{"formula": "rhombohedral Fe4Co", "sg": "No. 166", "xc": "EAM (force field)", "V/N [Å³ per atom]": 12}
{"formula": "δ-Pd2Al3", "xc": "DFT-PBEsol", "ρλ figure of merit for c-axis transport [10⁻¹⁶ Ω m²]": 18.61}
{"formula": "tetragonal KLaTi2O6", "sg": "No. 123", "case": "-2.4% biaxial strain in (001), no Poisson relaxation", "xc": "DFT-PBE", "remark": "doubtful", "hole conductivity effective mass (directional harmonic mean) [m₀]": 1.171}
{"formula": "AuPb2Ge2", "sg": "Aea2", "xc": "DFT-PBE", "V/N [Å³ per atom]": 25}
{"formula": "orthorhombic HfZrNbN3", "sg": "No. 44", "case": "biaxially strained by +1.6% in the (001) plane", "xc": "DFT-PBE", "lattice parameter a [Å]": 3.246, "b-axis lattice constant [Å]": 4.570, "c lattice constant [Å]": 9.503, "crystallographic density D_x [g/cm^3]": 9.534, "average nearest-neighbor distance ⟨d_NN⟩ [Å]": 2.255, "shortest Hf nearest-neighbour distance [Å]": 2.229}
{"formula": "monoclinic HfZrSi2O8", "sg": "No. 6", "case": "in the HfZrTi2O8 lattice", "xc": "DFT-PBEsol", "remark": "doubtful", "hole conductivity effective mass (directional harmonic mean) [m₀]": 4.789}
{"formula": "monoclinic LaScO3 (lanthanum scandate)", "sg": "No. 10", "xc": "DFT-PBEsol", "hole conductivity effective mass (directional harmonic mean) [m₀]": 1.571, "arithmetic mean of the Voigt and Reuss shear moduli [GPa]": 50.53, "Hill Young's modulus E_H [GPa]": 133.6}
{"formula": "tetragonal IrCoAl2", "sg": "No. 123", "xc": "DFT-PBEsol", "DOS within ~0.2 eV of E_F [states/eV per atom]": 0.324, "⟨v_F⟩ [10⁵ m/s]": 3.780, "spin polarization ratio near the Fermi energy [%]": 16.04, "maximum atom-resolved spin moment [Bohr magnetons]": 0.233}
{"formula": "antiperovskite Ca3SnO", "sg": "No. 221", "xc": "DFT (LDA)", "remark": "without LO-TO splitting", "highest-frequency Γ mode without LO–TO splitting [cm^-1]": 325}
{"formula": "monoclinic Zr2SnPtS8", "sg": "No. 15", "xc": "r2SCAN+SOC", "remark": "doubtful: it includes the strain energy of another functional's geometry", "E − E(C2/m order, 67% unlike pairs) [meV/atom]": -6.050}
{"formula": "tetragonal SiGa", "sg": "No. 119", "xc": "SCAN", "DOS within ~0.2 eV of E_F [states/eV per atom]": 0.409, "⟨v_F⟩ [10⁵ m/s]": 11.98}
{"formula": "monoclinic Ba2LaNbS6", "sg": "No. 12", "case": "biaxially strained by -0.8% in the (001) plane", "xc": "HSE06@PBE", "theoretical minimum direct energy gap [eV]": 1.867}
{"formula": "Sc2BiSbSe4Te2", "case": "nanosheet, both in-plane lattice constants changed by -2%", "xc": "DFT-PBEsol", "remark": "doubtful", "EA [eV]": 3.3}
{"formula": "tetragonal Y5Pt2Bi", "sg": "No. 140", "xc": "PET-OMat-S (machine-learned potential)", "V/N [Å³ per atom]": 26}
{"formula": "orthorhombic Ge2BiIn3S8", "sg": "No. 21", "xc": "PET-OMat-S (machine-learned potential)", "remark": "without LO-TO splitting", "highest-frequency Γ mode without LO–TO splitting [cm^-1]": 290}
{"formula": "trigonal GaBBi2", "sg": "No. 156", "case": "biaxially strained by -0.8% in the (0001) plane", "xc": "DFT-PBE", "lattice parameter a [Å]": 4.154, "c lattice constant [Å]": 7.135, "crystallographic density D_x [g/cm^3]": 7.764, "average nearest-neighbor distance ⟨d_NN⟩ [Å]": 2.502, "shortest Ga nearest-neighbour distance [Å]": 2.683, "maximum distance from Ga to its first-shell neighbors [Å]": 2.781}
{"formula": "Ta3NbN4", "sg": "C2", "case": "+2.25% shear strain between [010] and [100]", "xc": "PBE0@PBE", "theoretical band gap [eV]": 1.6}
{"formula": "monoclinic HfZrTi2Si4", "sg": "No. 6", "case": "uniaxial strain ε = +3% along [010]", "xc": "DFT-PBEsol", "lattice parameter a [Å]": 5.101, "b-axis lattice constant [Å]": 3.807, "c lattice constant [Å]": 6.618, "crystallographic density D_x [g/cm^3]": 6.172, "average nearest-neighbor distance ⟨d_NN⟩ [Å]": 2.546, "shortest Si nearest-neighbour distance [Å]": 2.451}
{"formula": "CuAu-ordered AlInAs2", "sg": "No. 115", "xc": "DFT-PBE", "theoretical minimum direct energy gap [eV]": 0.710}
{"formula": "HfRuTiN3", "sg": "P3m1", "xc": "MACE-MPA-0 (machine-learned potential)", "V/N [Å³ per atom]": 10}
{"formula": "monoclinic Li2IrO3 (lithium iridate)", "sg": "No. 12", "xc": "PET-OMat-S (machine-learned potential)", "remark": "without LO-TO splitting", "highest-frequency Γ mode without LO–TO splitting [cm^-1]": 859, "expt.": "Li2IrO3 (orthorhombic hyperhoneycomb, Fddd): highest zone-centre phonon = 661 cm⁻¹ (single crystal, 300 K, polarized Raman)"}
{"formula": "MoPt2-type VNi2", "case": "biaxially strained by -1.5% in the (100) plane", "xc": "DFT-PBEsol", "⟨v_F⟩ [10⁵ m/s]": 3.357, "strain-induced change in total energy [meV/atom]": 6.704, "average of the two in-plane principal stresses (tension taken as positive) [GPa]": -6.195}
{"formula": "TiTaCSi", "sg": "R3m", "xc": "MACE-MPA-0 (machine-learned potential)", "C44 [GPa]": 54.05, "Voigt-Reuss-Hill Poisson ratio ν_VRH": 0.337, "longitudinal wave speed c_L in a polycrystal [km s⁻¹]": 5.462, "S-wave velocity of the polycrystalline material [km s⁻¹]": 2.707, "θ_D^el [K]": 379.6}
{"formula": "tetragonal WCo4Ni3", "sg": "No. 115", "xc": "PET-OMat-S (machine-learned potential)", "bulk modulus K [GPa]": 207}